Simulation summary

We ran DFT (r2SCAN) on Rb2Nb4V2O13 [C2/m] and found that its largest local spin magnetic moment μ_spin is 2.390 Bohr magnetons.

We ran MEAM (force field) on CoCu [Pm-3m, no. 221] and found that its polycrystalline shear modulus in the Voigt-Reuss-Hill approximation is 42.04 GPa, its Hill-averaged Young's modulus is 115.7 GPa, its ΔE relative to C2/m is 142.5 meV atom⁻¹ and its VRH Poisson's ratio is 0.376.

We ran MACE-MPA-0 (machine-learned potential) on MoIr [P-6m2, no. 187] and found that its V/N is 14.8 Å³ per atom. Experiment gives MoIr (Pmma) a volume of 14.64 Å³/atom (diffraction).

When SnGe2STe2 [Cm, no. 8] is calculated with DFT-PBE (remark: doubtful), the harmonic mean of the directional hole effective masses is 0.168 mₑ.

When tetragonal BTO [P4mm, no. 99] (+1% (001) biaxial strain) is calculated with DFT-PBE, the computed band gap is 1.80 eV. When unstrained BaTiO3 (P4mm) is measured, the band gap is 3.1 eV (single crystal).

When Ti5CN4 [Immm, no. 71] is calculated with DFT-PBE, the maximum first-shell bond length around nitrogen is 2.155 Å.

We ran PET-OMat-S (machine-learned potential) on WVN2 [P3m1, no. 156] (applied [1-100]–[11-20] shear of +5.4%) and found that its energy relative to the unstrained structure is 5.122 meV atom⁻¹ and its shear stress τ is 2.849 GPa.

We ran PET-MAD-S 1.6+D3(BJ) (machine-learned potential) on ordered CsBaCl1.5Br1.5 [Pmm2, no. 25] and found that its V/N is 44.9 Å³ per atom.

When ZrTa2C3 [C2/c] is calculated with PET-MAD-S 1.6 (machine-learned potential), the energy per atom referenced to the Immm atomic arrangement is 1.190 meV atom⁻¹.

We ran DFT-PBE on NdMn4Al8 [I4/mmm, no. 139] and found that its cell parameter a is 8.921 Å and its c lattice constant is 5.067 Å.

We ran DFT (r2SCAN) on RuCrCN [P63mc, no. 186] (at 2.5 GPa) and found that its V/N is 9.1 Å³ per atom.

When Sr2BiTaO6 [Pmm2] is calculated with DFT-PBEsol, the harmonic mean of the directional hole effective masses is 1.179 mₑ.